First-principles data

Task: estimate the r2SCAN+rVV10 with independent particles and HSE06's gap, where absorption reaches 1 per μm result for tetragonal CsPb2Br5 (at the r2SCAN+rVV10 geometry) (remark: by direct transitions alone, 0.32 eV above the indirect gap).
Answer: calculated optical bandgap (Eg^opt) 4.19 eV
In the lab, it shows an optical gap of 3.8 eV (powder, diffuse reflectance onset).

Task: estimate the G0W0 and the Bethe-Salpeter equation, for the lowest exciton, which may be dark or indirect result for TlHgCl3 in Pnma (on the r2SCAN+rVV10 structure).
Answer: calculated optical bandgap (Eg^opt) 3.90 eV
Experiment gives it a band gap of 2.74 eV (single crystal, 292 K, optical absorption edge).

Q: What does r2SCAN with independent particles and HSE06's gap, where absorption reaches 1 per μm give for antifluorite lithia (with r2SCAN cell and atomic positions) (remark: by direct transitions alone, 0.51 eV above the indirect gap)?
A: The calculated optical bandgap (Eg^opt) is 7.16 eV.
Experimentally, it has a band gap of 8.0 eV.

Task: estimate the r2SCAN with independent particles and HSE06's gap, where absorption reaches 1 per μm result for sodium hexatitanate (Na2Ti6O13) in #12 (with r2SCAN cell and atomic positions).
Answer: calculated optical bandgap (Eg^opt) 4.66 eV
Experiment gives it a band gap of 3.5 eV (powder).